First-principles data

Calculations on SiSe2 [Ibam] with r²SCAN+D3(BJ) (remark: doubtful: it relaxed to a cell whose proportions differ from the given one's by over 8%) yield a computed bandgap energy of 2.05 eV. Measurements on SiSe2 (phase not stated) find a band gap of 2.4 eV.

Calculations on SrAuSi [P-6m2] with WC yield a computed bandgap energy of 0.00 eV.

With HISS, we obtain for Cu3Ti [Pmmn] a computed bandgap energy of 0.00 eV.

With r²SCAN-L, we obtain for Fe2Co2PtNi [P6mm] ((1+1) SL) a computed bandgap energy of 0.00 eV.

With WC, we obtain for LiPdAu [Imma] ((1+1) SL) a computed bandgap energy of 0.00 eV.

Calculations on delta-AuSn [P63/mmc] with WC yield a computed bandgap energy of 0.00 eV. In experiments on AuSn (P63/mmc), the band gap is 0 eV (B8_1, a metal, no gap).

With B3LYP, we obtain for AgGaSe2 [P-4m2] a computed bandgap energy of 1.18 eV. When AgGaSe2 (chalcopyrite, I-42d) is measured, the band gap is 1.83 eV (300 K).

Calculations on K2BrCl [P4/mmm] (1 + 1 superlattice) with HSE06 yield a computed bandgap energy of 5.94 eV.

Calculations on a two-dimensional crystal of GaAlSeS (bilayer, parallel stacking, Se over S) with HISS yield a computed bandgap energy of 2.50 eV.

With SCAN0, we obtain for K2TaNbO6 [R3m] (2 + 2 superlattice) a computed bandgap energy of 4.75 eV. In the lab, KTa0.5Nb0.5O3 (alloy) shows a band gap of 3.6 eV.

Calculations on Sr2Y2Ag2SeSTe4 [Amm2] with HSE06 yield a computed bandgap energy of 1.65 eV.

With HSE06, we obtain for Cr2P [Fm-3m] a computed bandgap energy of 0.00 eV.

With HSE06, we obtain for LuKF4 [P4/mmm] a computed bandgap energy of 8.49 eV.

Calculations on CaC2-type BaO2 with HSE06 yield a computed bandgap energy of 3.80 eV.

Calculations on delafossite CuGaO2 with WC yield a computed bandgap energy of 0.94 eV. Measurements on CuGaO2 (R-3m) find a band gap of 2.55 eV (powder, optical absorption).

With SOGGA11, we obtain for MnP-type PdSn a computed bandgap energy of 0.00 eV. Measurements on it find a band gap of 0 eV (B31, a metal, no gap).

Calculations on Ti4Zn2ON [Amm2] (1 + 1 superlattice) with PBEsol+DMFT yield a computed bandgap energy of 0.00 eV.

Calculations on Sr2FeCuO4 [C2/m] (2 + 2 superlattice) with HISS (remark: not the ground state) yield a computed bandgap energy of 2.39 eV.

With OFR2, we obtain for Ca4CdSn2 [R-3m] a computed bandgap energy of 0.00 eV.

Calculations on AlB2-type CrB2 with HSE06 yield a computed bandgap energy of 0.00 eV. In experiments on it, the band gap is 0 eV (a metal, no gap).

With r²SCAN+SOC, we obtain for Ag2In [Cmcm] a computed bandgap energy of 0.00 eV.

With PBEsol, we obtain for CaFe2Ni3 [P6/mmm] a computed bandgap energy of 0.00 eV.

With HSE06, we obtain for CoPb2 [I4/mcm] a computed bandgap energy of 0.00 eV.

Calculations on CeSnO4 [P4/nmm] ((2+2) SL) with MS-PBEl yield a computed bandgap energy of 1.05 eV.

With HISS, we obtain for TaNbN2 [Pbcm] ((2+2) SL) a computed bandgap energy of 0.00 eV.

With TM, we obtain for HfPd2Cu [P4/mmm] a computed bandgap energy of 0.00 eV.

Calculations on TaCo4Cu [F-43m] with SCAN yield a computed bandgap energy of 0.00 eV.

Calculations on Ti6NiPt [F4132] (2 + 2 superlattice) with v2-sregTM yield a computed bandgap energy of 0.00 eV.

Calculations on ZnCdC2N4 [R-3m] ((2+2) SL) with HSE06 yield a computed bandgap energy of 3.51 eV.

Calculations on CsRhS2 [R-3m] with WC yield a computed bandgap energy of 0.91 eV.

With HSE06, we obtain for Co2AgSn [P4/mmm] a computed bandgap energy of 0.00 eV.

Calculations on Eu4Bi2O [I4/mmm] with HSE06 yield a computed bandgap energy of 0.00 eV.